Q: What does DFT (LDA) give for benzonitrile [Pc]?
A: The electron effective mass is 2.33 m₀.

Task: estimate the r2SCAN+D3(BJ) result for C7H7BrN2S [P-1] (at 2 GPa) (remark: doubtful).
Answer: electron effective mass 2.52 m₀

Task: estimate the DFT-HSE06 result for Mg3Cd3Se5Te [P3m1].
Answer: electron effective mass 0.16 m₀

Task: estimate the PBEsol+D3(BJ) result for CsSrBi [P4/nmm] (at 2 GPa).
Answer: electron effective mass 0.17 m₀

Q: What does GAM give for NaIn2I3 [Immm]?
A: The electron effective mass is 0.44 m₀.

Task: estimate the DFT-r2SCAN result for Ba2Cd2AsSbF2 [P4mm].
Answer: electron effective mass 0.22 m₀

In the lab, unstrained SiC (α, P63mc) shows an electron mass of 0.6 m_e (averaged effective mass).
Task: estimate the DFT-PBEsol result for 36H-silicon carbide (-1.5% biaxial strain in the (0001) plane).
Answer: electron effective mass 0.52 m₀

Task: estimate the AM05 result for Na5H4F [R-3m].
Answer: electron effective mass 0.50 m₀

Q: What does DFT-HSE06 give for Ag2SnSiTe4 [P1]?
A: The electron effective mass is 0.31 m₀.

Q: What does DFT-PBEsol give for Li2HgSnS2Te2 [C2] (remark: doubtful)?
A: The electron effective mass is 0.22 m₀.

Task: estimate the r2SCAN+rVV10 result for La4SnPbO10 [P2/m] (+4.5% uniaxial strain along [010]).
Answer: electron effective mass 0.43 m₀

Q: What does DFT-r2SCAN give for ordered Hf0.25Ti0.75O2 [Cm] (+1% biaxial strain in the (001) plane)?
A: The electron effective mass is 0.76 m₀.

Q: What does rev-vdW-DF2 give for Se2S [P1]?
A: The electron effective mass is 0.33 m₀.

Task: estimate the DFT-PBEsol result for Ta3NbO10 [Cm] (+1.6% biaxial strain in the (001) plane, other dimensions held) (remark: doubtful).
Answer: electron effective mass 0.42 m₀

Task: estimate the r2SCAN+rVV10 result for H2Ca2O3 [P-3m1] (+1.6% uniaxial strain along [11-20]).
Answer: electron effective mass 0.52 m₀

Task: estimate the GLLB-SC result for C10H14O4Pt [P-1] (remark: doubtful).
Answer: electron effective mass 3.57 m₀

As measured, unstrained ZnS (P63mc) has an electron mass of 0.28 m_e (experimental value quoted from Madelung's 1992 compilation).
Q: What does DFT-PBEsol give for 2H-zinc sulfide (+3% biaxial strain in the (11-20) plane, other dimensions held)?
A: The electron effective mass is 0.16 m₀.

Q: What does DFT-HSE06 give for LaLuAl2O6 [P4/mmm] (at 6 GPa)?
A: The electron effective mass is 0.45 m₀.

Q: What does BEEF-vdW give for Pb2Cd2SSe3 [Cm] (remark: doubtful)?
A: The electron effective mass is 0.21 m₀.

Task: estimate the DFT-HSE06 result for KMgBiBr6 [P312] (at 3 GPa).
Answer: electron effective mass 0.70 m₀

Q: What does DFT-PBEsol give for KRbCd2Ir2Cl12 [C2] (+2% uniaxial strain along [100], other dimensions held) (remark: doubtful)?
A: The electron effective mass is 4.80 m₀.

Task: estimate the HSEsol result for TlHBr2 [I4/mcm] (+1.5% shear strain between [110] and [001]).
Answer: electron effective mass 0.31 m₀

Q: What does TM give for BaSrAu2S2H2 [P4mm]?
A: The electron effective mass is 0.26 m₀.

Q: What does DFT-PBEsol give for LiAlSe2 [I-42d] (-1.6% uniaxial strain along [100])?
A: The electron effective mass is 0.37 m₀.